| formula | symmetry | case | experiment | method | calculated energy gap [eV] |
|---|---|---|---|---|---|
| Al2 C2 Ti3 V1 | P3m1 | - | - | HSE12 | 0.0 |
| PbMg2ZnSe4 | Pm | - | - | BEEF-vdW | 0.8 |
| MoZn6 | Fm-3m | - | - | HSE06 | 0.0 |
| O3 Pd1 Sr1 | C2/m | cell parameters taken from BaPdO3 | - | PBEsol0 | 3.8 |
| Be1 O1 | F-43m | - | Be1 O1 (wurtzite, P63mc): band gap 10.6 eV | sX-LDA | 8.6 |
| InAlPAs | P3m1 | - | - | PBEsol+D3(BJ) | 0.8 |
| Al3 Ga2 In1 N6 | Cm | (001) biaxial strain, ε = +3% | - | HSEsol | 3.2 |
| B2 Ba3 O12 Ti3 | P-62m | (0001) biaxial strain, ε = +1.6% | - | r2SCAN | 2.7 |
| Bi1 Nb1 O4 | Cmc21 | - | Bi1 Nb1 O4 (phase not stated): band gap 2.6 eV | r2SCAN+D3(BJ) | 2.8 |
| C6 N6 O3 | P63/m | - | - | DD-r2SCANH | 5.2 |
| Ca2 O3 Sr1 | P-3m1 | under 6 GPa | - | HSE06 | 4.9 |
| Hf3Al2B4 | R32 | -1.6% uniaxial strain along [1-100] | - | HSE06 | 0.0 |
| Al1 Au1 Cd1 S3 | Cm | - | - | HSE06 | 1.5 |
| B1 Cu4 Mg2 Sc2 | I4/mmm | - | - | PBEsol | 0.0 |
| rhombohedral BaTiO3 | R3m | - | BaTiO3 (P4mm): band gap 3.2 eV | HSE06 | 3.8 |
| W2Nb2SSe7 | P3m1 | - | - | HISS | 0.0 |
| B2 Cu2 Mg1 | I4/mmm | - | - | HISS+SOC | 0.0 |
| Cd1 Cu2 S2 Se2 Ti1 | Fmm2 | - | - | HSE06 | 1.5 |
| C2 Co1 N2 S2 | P-1 | - | C2 Co1 N2 S2 (C2/m): band gap 3.2 eV (powder, diffuse reflectance) | Hartree-Fock | 11.4 |
| Ag2 Ge1 Hg1 Se2 Te2 | Fmm2 | cell parameters taken from Ag2HgSnSe2Te2 | - | r2SCAN | 0.0 |
| B2 Co2 Y1 | I4/mmm | - | - | LDA (VWN) | 0.0 |
| Ge2 Ti1 V2 W1 | P4mm | - | - | HSE06 | 0.0 |
| Ga1 Y1 | Cmcm | - | - | r2SCAN+D3(BJ)-ATM | 0.0 |
| Li2 Lu1 Se4 Y1 | P2/m | cell parameters taken from Li2LaYSe4 | - | DD-PBE0 | 2.8 |